DFT results

Compound; Symmetry; Case; Functional; Remark; Calculated widest gap near the Fermi level [eV]; Calculated gap between filled and empty levels [eV]; expt.
CoLa2O6Pt; No. 14; bismuth replacing cobalt (BiCo), substituted fraction x = 1/4; HISS; doubtful: the run may have ended in a false, metastable or unconverged electronic or spin state; 1.883; 0.000; -
BiMg2O6P; No. 63; selenium replacing oxygen (SeO) (4-fold site), substituted fraction x = 1/24; AK13; -; 3.774; 3.774; -
zirconium dioxide; No. 29; -; mTASK; -; 5.346; 5.346; ZrO2 (P21/c): band gap = 5.5 eV
CsLiTlBi; R3m; Sb substituting for Bi, 1 in 8; evGW0@r2SCAN; -; 0.753; 0.753; -